Computed values

We ran r2SCAN on monoclinic IrNi₂Cu₂Al₅ in Cm, monoclinic (-1% (001) biaxial strain) and found that its calculated band gap is 0.00 eV.
We ran GW (G0W0@PBEsol) on orthorhombic AlB₂N₃ in Imm2, orthorhombic (+0.75% shear deformation between [010] and [001]) and found that its calculated band gap is 4.51 eV.
In the lab, unstrained LaPd2Ge2 (I4/mmm) shows a band gap of 0 eV (a metal, no gap). When tetragonal LaPd₂Ge₂ in I4/mmm, tetragonal (-4.5% strain along the [001] axis, no transverse cell relaxation) is calculated with r2SCAN, the calculated band gap is 0.00 eV.
We ran LDA on trigonal TiNb₃Al₂C₂ in P3m1, trigonal (+2.4% (0001) biaxial strain, out-of-plane dimension fixed) and found that its calculated band gap is 0.00 eV.